Calculated properties

HSE06+BSE predicts that zirconium(IV) fluoride (ZrF$_{4}$) (No. 43) has a binding energy of the lowest Q = 0 exciton of 3.805 eV, a first bright exciton energy E$_{X}$ of 6.516 eV and a refractive index n at 589 nm with electron-hole interaction of 1.540. Experiment gives ZrF4 (monoclinic, C2/c) a refractive index of 1.59 (at 589 nm, single value).

G0W0+BSE predicts that ZnAlInTiO6 (R3) has a binding energy of the lowest Q = 0 exciton of 0.736 eV, a first bright exciton energy E$_{X}$ of 4.046 eV and a refractive index n at 589 nm with electron-hole interaction of 2.121.

G0W0+BSE predicts that FeScF$_{6}$ (No. 148) has a binding energy of the lowest Q = 0 exciton of 2.967 eV, a first bright exciton energy E$_{X}$ of 7.585 eV and a refractive index n at 589 nm with electron-hole interaction of 1.446.

HSE06+BSE gives CaPb$_{2}$F$_{6}$ (No. 71) a binding energy of the lowest Q = 0 exciton of 0.928 eV, a first bright exciton energy E$_{X}$ of 5.164 eV and a refractive index n at 589 nm with electron-hole interaction of 1.891.

G0W0+BSE predicts that scheelite-type barium tungsten oxide ((001) in-plane biaxial strain of -3%) has a binding energy of the lowest Q = 0 exciton of 2.046 eV, a first bright exciton energy E$_{X}$ of 5.881 eV and a refractive index n at 589 nm with electron-hole interaction of 1.858. When unstrained BaWO4 (tetragonal, I41/a) is measured, the refractive index is 1.84 (at 1064 nm).

HSE06+BSE predicts that RbO$_{3}$Cl (No. 11) has a binding energy of the lowest Q = 0 exciton of 3.642 eV, a first bright exciton energy E$_{X}$ of 4.534 eV and a refractive index n at 589 nm with electron-hole interaction of 1.603. Measurements on RbO3Cl (R3m) find a refractive index of 1.484 (powder, at 589 nm, along c, grain immersion in white light).

HSE06+BSE predicts that Ba$_{2}$ZnF$_{6}$ (No. 164) (uniaxial strain ∥ [0001]: +0.75%) has a binding energy of the lowest Q = 0 exciton of 1.718 eV and a refractive index n at 589 nm with electron-hole interaction of 1.656.

HSE06+BSE gives gallium orthovanadate (GaVO$_{4}$) (No. 82) (at 6 GPa) a binding energy of the lowest Q = 0 exciton of 1.756 eV, a first bright exciton energy E$_{X}$ of 3.816 eV and a refractive index n at 589 nm with electron-hole interaction of 1.998.

HSE06+BSE predicts that dibarium pyrophosphate (Ba$_{2}$P$_{2}$O$_{7}$) (No. 12) (using the Sr$_{2}$P$_{2}$O$_{7}$ cell parameters) has a binding energy of the lowest Q = 0 exciton of 0.923 eV, a first bright exciton energy E$_{X}$ of 5.812 eV and a refractive index n at 589 nm with electron-hole interaction of 1.792.

G0W0+BSE gives ScCa$_{2}$BiO$_{6}$ (No. 146) (shear strain of +1.12% between the [0001] and [11$\bar{2}$0] directions) a binding energy of the lowest Q = 0 exciton of 0.914 eV, a first bright exciton energy E$_{X}$ of 3.879 eV and a refractive index n at 589 nm with electron-hole interaction of 2.089.

HSE06+BSE gives FeOCl-type zirconium chloronitride a binding energy of the lowest Q = 0 exciton of 0.399 eV and a first bright exciton energy E$_{X}$ of 2.531 eV.

HSE06+BSE gives NaCaAsO$_{4}$ (No. 82) a binding energy of the lowest Q = 0 exciton of 1.677 eV and a refractive index n at 589 nm with electron-hole interaction of 1.666.

HSE06+BSE predicts that H$_{4}$NBr phase III (+1.5% strain along [100], no Poisson relaxation) has a binding energy of the lowest Q = 0 exciton of 0.583 eV, a first bright exciton energy E$_{X}$ of 5.016 eV and a refractive index n at 589 nm with electron-hole interaction of 1.858. Experimentally, unstrained H4NBr (solid, Pm-3m) has a refractive index of 1.711 (at 589 nm, cubic).

HSE06+BSE predicts that Na$_{2}$TiTeO$_{6}$ (No. 146) ((0001) in-plane biaxial strain of -2.4%) has a binding energy of the lowest Q = 0 exciton of 1.027 eV, a first bright exciton energy E$_{X}$ of 3.760 eV and a refractive index n at 589 nm with electron-hole interaction of 2.021.

G0W0+BSE predicts that potassium fluoroselenite (KSeO$_{2}$F) (No. 11) (uniaxial strain ∥ [100]: +0.8%) has a binding energy of the lowest Q = 0 exciton of 2.625 eV, a first bright exciton energy E$_{X}$ of 4.532 eV and a refractive index n at 589 nm with electron-hole interaction of 1.581.

HSE06+BSE gives Ba$_{2}$ZrSnO$_{6}$ (No. 87) a binding energy of the lowest Q = 0 exciton of 0.594 eV and a refractive index n at 589 nm with electron-hole interaction of 2.100.